We ran PBE+U on ordered Hf0.5Zr0.5O2 [P-42_1m, No. 113] and found that its volume per atom is 13 A^3/atom.
We ran PBE on RuCo2 [Fm-3m] (remark: doubtful) and found that its ⟨vF⟩ is 1.853 10⁵ m/s.
When Sr2SnS4 [Ama2] (+2.4% biaxial strain in the (010) plane) is calculated with PBEsol, the electron band mass is 0.38 m_0.
We ran PBEsol on Ir2Si [P63/mmc] and found that its volume per atom is 13 A^3/atom.
We ran PBE+D3(BJ) on Mo2SSe3 [P3m1] (+1% biaxial strain in the (0001) plane) and found that its volume per atom is 19 A^3/atom.
When In0.5Ga0.5N (alloy, wurtzite, P63mc) is measured, the band gap is 1.75 eV (film, 295 K, optical absorption). When ordered In0.5Ga0.5N [P3m1, No. 156] is calculated with PBE0@PBE, the calculated direct gap Eg,dir is 1.963 eV.
We ran PBEsol on ordered AlAs0.25Sb0.75 [P-43m, No. 215] and found that its softest optical mode frequency at q = 0 (negative if unstable) is 64.75 cm-1.
When MnMgNaF6 [C2/c, No. 15] is calculated with PBE+U, the magnetic moment per atom is 0.4 μB per atom.
We ran LDA on CaMnSnO4 [Imma] (+2% uniaxial strain along [100]) and found that its volume per atom is 13 A^3/atom.
When B5N2P3 [Imm2] is calculated with PBEsol, the volume per atom is 9 A^3/atom.
We ran rev-vdW-DF2 on SnReS4 [P3m1] and found that its magnetic moment per atom is 0.1 μB per atom.
We ran PBEsol on Nb2CPb [P6_3/mmc, No. 194] and found that its ΔHf is -0.4 eV/atom.
When a freestanding sheet of mercury(II) chloride is calculated with LDA, the electron band mass is 0.64 m_0.
When ordered Mg0.5Zn0.5Sc2O4 [F-43m, No. 216] is calculated with SevenNet-0+D3(BJ) (machine-learned potential), the Hill shear modulus is 61.71 GPa, the VRH Young's modulus is 162.3 GPa, the c11 is 208.7 GPa, the c12 is 115.2 GPa, the c44 is 74.30 GPa and the ν (Hill average) is 0.315.
When GaInO3 [Cm, No. 8] (under biaxial strain of +3.6% in the (001) plane) is calculated with PBEsol, the maximum first-shell In–neighbour separation r_max is 2.242 Å and the out-of-plane strain ε⊥ for the (001) orientation is -1.871 %.
We ran PBE0 on ScInO3 [P6_3/mmc, No. 194] and found that its calculated direct gap Eg,dir is 4.473 eV.
When GeSi2N4 [Pm, No. 6] is calculated with PET-MAD-S 1.6 (machine-learned potential), the volume per atom is 11 A^3/atom.
We ran PBE on Cs3Cl2Br [Immm, No. 71] and found that its bulk elastic modulus is 12 GPa.
We ran r2SCAN on GeSi7 [Cm] and found that its softest optical mode frequency at q = 0 (negative if unstable) is 102.1 cm-1.
We ran PET-OMAD-S (machine-learned potential) on HfNb2C3 [C2/m] and found that its E_rel (reference: C2/m ordering, 44% unlike pairs) is 1.741 meV atom⁻¹.
We ran PBEsol on ZnHgS2 [P-4m2] (-0.75% uniaxial strain along [100]) and found that its volume per atom is 22 A^3/atom.
When ordered BaHf0.25Zr0.25Ti0.5O3 [Amm2, No. 38] is calculated with PBE, the electron band mass is 0.78 m_0.
As measured, MgSiO3 (enstatite, Pbca) has a formation enthalpy of -1549 kJ/mol (298 K). When high-pressure clinoenstatite (magnesium metasilicate) is calculated with SevenNet-0 (machine-learned potential), the ΔHf is -2.8 eV/atom.
We ran PBE+U on ZrFeCsO4 [Imm2, No. 44] and found that its volume per atom is 22 A^3/atom.
When CdPtSeTe [P4/mmm, No. 123] is calculated with optB88-vdW, the ΔHf is -0.2 eV/atom.
When Cu4CsAs3 [P4/mmm, No. 123] is calculated with r2SCAN, the N(E) within ~0.2 eV of EF is 0.479 states/eV per atom.
We ran LDA on ordered Hg0.25Mg0.75S0.5Se0.5 [Pmm2, No. 25] and found that its electron band mass is 0.17 m_0.
In the lab, Si3N4 (amorphous) shows an electron mass of 0.5 m_e (film, approximate value). We ran PBE on beta-silicon nitride and found that its electron band mass is 0.50 m_0.
When Ni2PtCoSi4 [Pm, No. 6] ([100] axis strained uniaxially by -0.8%) is calculated with PBEsol, the volume per atom is 13 A^3/atom.
When a freestanding sheet of Zn2PI (at the lattice parameters of Zn2PBr) is calculated with PBE+D3(BJ) (remark: doubtful), the EA is 2.6 eV.
We ran PET-MAD-S 1.6 (machine-learned potential) on Ge5Si9 [Cm, No. 8] (remark: without LO-TO splitting) and found that its ω_max(Γ) is 491 cm-1.
When ZnCd2Te3 [Imm2, No. 44] ([001] axis strained uniaxially by -0.75%) is calculated with bond-order (force field), the volume per atom is 32 A^3/atom.